{"formula": "linzhiite (FeSi₂)", "xc": "PET-OMat-S (machine-learned potential)", "cell volume per atom [Å³ per atom]": 12.5, "experimental value": "volume 12.88 Å³/atom (diffraction)"}
{"formula": "ordered Al₀.₇₅In₀.₂₅Se", "sg": "Pm-3m", "xc": "PBEsol", "cell volume per atom [Å³ per atom]": 21.1}
{"formula": "P1 S4 Sc4", "sg": "I4/m", "xc": "SCAN", "cell volume per atom [Å³ per atom]": 19.8}
{"formula": "ordered NiGa₀.₅Al₀.₅", "sg": "P6₃/mmc", "xc": "PBEsol", "cell volume per atom [Å³ per atom]": 12.6}
{"formula": "ordered Mg₀.₅Cd₀.₅Te", "sg": "P-4m2", "case": "biaxially strained by +3% in the (001) plane", "xc": "r2SCAN", "cell volume per atom [Å³ per atom]": 35.0}
{"formula": "Ba2 Ga1 O6 V1", "sg": "Fm-3m", "xc": "PET-OMAD-S (machine-learned potential)", "cell volume per atom [Å³ per atom]": 12.2}
{"formula": "N1 Ti1", "case": "biaxially strained by +0.5% in the (001) plane", "xc": "PBEsol", "cell volume per atom [Å³ per atom]": 9.4, "experimental value": "unstrained N1 Ti1 (Fm-3m): volume 9.49 Å³/atom (diffraction)"}
{"formula": "Ca2 Cu1 O3", "sg": "Immm", "xc": "PET-MAD-S 1.6 (machine-learned potential)", "cell volume per atom [Å³ per atom]": 12.4, "experimental value": "volume 12.56 Å³/atom (diffraction)"}
{"formula": "Ca1 Ge1 Se4 Tl2", "sg": "I-42m", "xc": "PBEsol", "cell volume per atom [Å³ per atom]": 26.8}
{"formula": "2H-Si", "case": "biaxially strained by -1.5% in the (10-10) plane", "xc": "LDA", "cell volume per atom [Å³ per atom]": 19.5, "experimental value": "unstrained Si (Fd-3m): volume 20.02 Å³/atom (diffraction)"}
{"formula": "Co2 Cs1 P2", "sg": "I4/mmm", "case": "uniaxial [001] strain of -0.8%", "xc": "r2SCAN", "cell volume per atom [Å³ per atom]": 19.5}
{"formula": "Re1 S1 Te1", "sg": "F-43m", "xc": "MACE-MPA-0 (machine-learned potential)", "cell volume per atom [Å³ per atom]": 21.9, "experimental value": "volume 21.11 Å³/atom (296 K, diffraction)"}
{"formula": "Mg6TiO8", "sg": "Fm-3m", "case": "+0.75% uniaxial strain along [001]", "xc": "r2SCAN", "cell volume per atom [Å³ per atom]": 10.0}
{"formula": "KNaO", "sg": "P4/nmm", "xc": "r2SCAN", "cell volume per atom [Å³ per atom]": 16.1}
{"formula": "Br6 Cd1 Pb1", "sg": "R-3", "xc": "BEEF-vdW", "cell volume per atom [Å³ per atom]": 34.2}
{"formula": "Al1 C1 N1 Si1", "sg": "P3m1", "case": "biaxially strained by +2.4% in the (0001) plane", "xc": "vdW-DF-cx", "cell volume per atom [Å³ per atom]": 11.1}
{"formula": "Al3 Co1 Ni1 Ru1", "sg": "P4mm", "xc": "HSE12", "cell volume per atom [Å³ per atom]": 12.0}
{"formula": "Al2 Ti3 W1", "sg": "P4/mmm", "xc": "HISS", "cell volume per atom [Å³ per atom]": 15.9}
{"formula": "SrZrSi2O7", "sg": "Cmcm", "xc": "SevenNet-l3i5+D3(BJ) (machine-learned potential)", "cell volume per atom [Å³ per atom]": 13.2, "experimental value": "SrZrSi2O7 (P21/c): volume 13.28 Å³/atom (295 K, diffraction)"}
{"formula": "LaNiAl4Ge2", "sg": "R-3m", "xc": "HISS+SOC", "cell volume per atom [Å³ per atom]": 19.3}
{"formula": "ordered Nb₀.₅Ta₀.₅Al", "sg": "Cmmm", "xc": "r2SCAN", "cell volume per atom [Å³ per atom]": 16.6}
{"formula": "Ru1 Si2 Ti2", "sg": "Immm", "case": "biaxially strained by +0.8% in the (001) plane", "xc": "r2SCAN", "cell volume per atom [Å³ per atom]": 14.8}
{"formula": "Ir2 V1 Zn1", "sg": "P4/mmm", "case": "at p = 2 GPa", "xc": "HSE06", "cell volume per atom [Å³ per atom]": 13.6}
{"formula": "Al1 Mg3 Sc4", "sg": "P4/mmm", "xc": "HSE06", "cell volume per atom [Å³ per atom]": 22.2}